SevenNet-l3i5 (machine-learned potential) predicts that PdRb2F3Cl in Amm2 (+2.25% shear deformation between [001] and [010]) (remark: without LO-TO splitting) has a highest Γ-point phonon frequency of 463 cm⁻¹.
MS-PBEl predicts that ZrSc2Ba3SO8 in C2/m has a N(E) within ~0.4 eV of E_F of 0.511 states/eV per atom.
rVV10 gives 1T-vanadium diselenide (+4.5% shear deformation between [1-100] and [11-20]) a total magnetic moment per atom of 0.27 Bohr magnetons per atom.
HISS predicts that TlSiS3 in P-31m (+1.5% equibiaxial strain in (0001)) has a computed direct gap E_g,dir of 1.735 eV.
PBEsol+SOC gives CaLaPrZn in I4/mmm a N(E) within ~0.4 eV of E_F of 2.516 states/eV per atom, a maximum local spin moment of 2.083 μ_B and a largest absolute orbital contribution to an atom's magnetic moment of 1.674 μ_B.
DFT (PBEsol) gives ordered SrSiAs1.5P0.5 in C2 (remark: doubtful) a static k value of 18.5.
DFT-LDA gives InAgPtMg in F-43m (using the MgPtCuIn cell parameters) a computed bandgap of 0.00 eV.
DFT-LDA gives ordered Al0.25In0.25Ga0.5As0.75Sb0.25 in Amm2 (remark: without LO-TO splitting) a highest Γ-point phonon frequency of 329 cm⁻¹.
TM gives β-cobalt pyroarsenate in C2/m (remark: doubtful) a conduction-band effective mass of 6.83 mₑ.
SevenNet-0 (machine-learned potential) gives ordered Sr1.5Ca0.5Cu in P4/mmm a lowest optical phonon frequency at Γ (imaginary shown as negative) of 31.90 cm⁻¹.
DFT (PBEsol) gives AgBa2O2F in R-3m a static k value of 12.0.
DFT (PBEsol) predicts that CsCu2BiCl6 in R-3 has a lowest optical phonon frequency at Γ (imaginary shown as negative) of 22.80 cm⁻¹, a ⟨ε_∞⟩ of 3.642, a direction-averaged n(0) of 1.908 and a birefringence Δn (n_e − n_o) of -0.365.
DFT (PBEsol) gives iron(III) tantalate in I-4m2 an atomic volume of 12.2 A^3/atom.
SevenNet-l3i5 (machine-learned potential) gives AuAg3Ca4As4 in Imm2 (remark: without LO-TO splitting) a highest Γ-point phonon frequency of 194 cm⁻¹.
r2SCAN meta-GGA gives strontium metaniobate in C2/m a computed direct gap E_g,dir of 4.123 eV. Experiment gives SrNb2O6 (P21/c) a band gap of 4.18 eV (powder, UV-vis diffuse reflectance absorption edge).
DD-RSH-CAM gives TlCsBr2 in R-3m a computed bandgap of 5.32 eV.
r2SCAN+rVV10 gives Sn3GeSe4 in Cm a volumetric mass density of 4.940 g/cm3, an average nearest-neighbour interatomic distance of 2.653 Å, a lattice constant a of 16.05 Å, a lattice constant b of 3.825 Å, a cell length c of 11.41 Å and a ∠(a, c) of the conventional cell of 134.4 °.
Stillinger-Weber (force field) predicts that ordered Cd0.5Hg0.5S0.25Se0.75 in Pm has a transverse wave speed c_T in a polycrystalline solid of 1.951 km/s and an elastic Debye temperature θ_D of 215.8 K.
PET-OMAD-S (machine-learned potential) predicts that In3AgAs2Se2 in P-4m2 (remark: without LO-TO splitting) has a highest Γ-point phonon frequency of 219 cm⁻¹.
GFN1-xTB (tight binding) predicts that 2H-tungsten diselenide (+4.5% shear deformation between [1-100] and [11-20]) (remark: without LO-TO splitting) has a highest Γ-point phonon frequency of 311 cm⁻¹. As measured, unstrained WSe2 (P63/mmc) has a highest zone-centre phonon of 310 cm⁻¹ (resonant Raman scattering).
HISS gives SnAg2Y2 in P2/m an atomic volume of 23.9 A^3/atom.
PET-OMAD-S (machine-learned potential) gives Be3MgO4 in P63mc an elastic Debye temperature θ_D of 907.4 K.
r2SCAN meta-GGA gives CdCuAgSiTe4 in I-4 an atomic volume of 29.7 A^3/atom.
GW (G0W0 from HSE06) gives gallium(II) sulfide in R-3m (uniaxially strained by -1.5% along [0001], zero transverse strain) a computed direct gap E_g,dir of 3.094 eV. Experimentally, GaS (3-layer polytype, R-3m) has a band gap of 2.55 eV (film, room-temperature photoluminescence).